Simulation summary

Q: What does r2SCAN+D3(BJ) give for Sn4S2Se5Te (P3m1)?
A: The V/N is 26.2 Å³/atom.

Task: estimate the DFT-HSE06 result for InGeSb (R3m).
Answer: V/N 28.3 Å³/atom

Task: estimate the PET-OMat-S+D3(BJ) (machine-learned potential) result for C4H9NO4Se (Pc).
Answer: V/N 9.7 Å³/atom

Q: What does SevenNet-0 (machine-learned potential) give for BaFe2Ga5 (Immm)?
A: The V/N is 19.4 Å³/atom.

Q: What does DFT-HSE06 give for Ti2CoRuGe2 (Pmc21)?
A: The V/N is 14.3 Å³/atom.

Task: estimate the SCAN result for Au2Si (Fm-3m).
Answer: V/N 17.2 Å³/atom

Q: What does DFT-r2SCAN give for NpSn3 (Pm-3m) (+3% biaxial strain in the (001) plane)?
A: The V/N is 26.6 Å³/atom.
Experimentally, unstrained NpSn3 (Pm-3m) has a volume of 24.77 Å³/atom (diffraction).

Task: estimate the DFT-r2SCAN result for Y4SiPTeSe (Imma) (C2/m order with 50% unlike pairs).
Answer: V/N 25.5 Å³/atom

Q: What does PET-OMAD-S (machine-learned potential) give for Cd7HgS7Se (R3m) (uniaxial strain ε = +1% along [0001])?
A: The V/N is 25.3 Å³/atom.

Task: estimate the HSE06+D3 result for C10H6S2 (P-1) (at 1 GPa).
Answer: V/N 10.8 Å³/atom
Experimentally, C10H6S2 (P-1) at ambient pressure has a volume of 11.80 Å³/atom (298 K, diffraction).

Task: estimate the DFT-PBEsol result for Y2Os2CGe2 (C2/m).
Answer: V/N 17.1 Å³/atom

Task: estimate the DFT-r2SCAN result for La4Co2ZnCd2 (Pm) (under biaxial strain of +1.5% in the (001) plane).
Answer: V/N 25.2 Å³/atom

Task: estimate the r2SCAN+D3(BJ) result for C8O4Se2 (Pnnm).
Answer: V/N 14.8 Å³/atom
Experimentally, C8O4Se2 (Pnnm) has a volume of 15.39 Å³/atom (diffraction).

Q: What does DFT-PBEsol give for SrN6 (P21/m) (uniaxial strain ε = +1% along [100])?
A: The V/N is 14.1 Å³/atom.

Task: estimate the DFT-r2SCAN result for ZrGe5N8 (I-4).
Answer: V/N 12.1 Å³/atom

Q: What does DFT-r2SCAN give for Ta3Cr5 (Cmmm) (+3% uniaxial strain along [010])?
A: The V/N is 13.9 Å³/atom.

Task: estimate the MS1 result for SrIn (R-3m) (started as R-3m).
Answer: V/N 37.6 Å³/atom

Q: What does DFT-PBEsol give for Ga2SeS (P2/m)?
A: The V/N is 21.2 Å³/atom.

Q: What does DFT-PBEsol give for Cd4SSe2Te (I-42m)?
A: The V/N is 28.4 Å³/atom.

Q: What does DFT-r2SCAN give for Cu9In2Ge (I4/mmm) (I4/mmm order with 56% unlike pairs)?
A: The V/N is 13.3 Å³/atom.

Task: estimate the GFN1-xTB (tight binding) result for M-carbon (C) (C2/m).
Answer: V/N 5.8 Å³/atom
When C (Fd-3m) is measured, the volume is 5.67 Å³/atom (diffraction).

Q: What does DFT-PBEsol give for double perovskite Ba2CdReO6?
A: The V/N is 14.2 Å³/atom.

Task: estimate the DFT-PBEsol result for PbTi3O7 (P21/m) (uniaxial strain ε = -2% along [100]).
Answer: V/N 11.9 Å³/atom

Task: estimate the DFT-PBEsol result for ZrNbCoSi2 (I-4m2).
Answer: V/N 15.5 Å³/atom

Task: estimate the DFT-PBEsol result for Sn6C5Si5 (P3m1).
Answer: V/N 18.0 Å³/atom

Q: What does DFT-PBEsol give for MnAu8Cu2 (C2/m)?
A: The V/N is 15.8 Å³/atom.

Q: What does DFT-PBEsol give for Ag5Li3 (P4/mmm) (under biaxial strain of +1% in the (110) plane)?
A: The V/N is 17.1 Å³/atom.

Task: estimate the DFT-PBEsol result for Hg3Zn5S5Se3 (P3m1) (under biaxial strain of +1% in the (0001) plane).
Answer: V/N 22.9 Å³/atom

Task: estimate the PET-OMAD-S (machine-learned potential) result for Cu2InGaS4 (I-42m) (at 1.5 GPa).
Answer: V/N 19.1 Å³/atom

Task: estimate the DFT-r2SCAN result for D023 MnPd3 (under biaxial strain of -1% in the (100) plane).
Answer: V/N 14.9 Å³/atom
Experimentally, unstrained MnPd3 (I4/mmm) has a volume of 14.83 Å³/atom (diffraction).

Task: estimate the r2SCAN+D3(BJ) result for CH7N7O4 (Pc) (+2.4% biaxial strain in the (001) plane).
Answer: V/N 9.1 Å³/atom
In experiments on unstrained CH7N7O4 (Pc), the volume is 9.59 Å³/atom (293 K, diffraction).

Task: estimate the r2SCAN+D3(BJ) result for SiCl3 (R-3) (under biaxial strain of -1.6% in the (0001) plane).
Answer: V/N 27.5 Å³/atom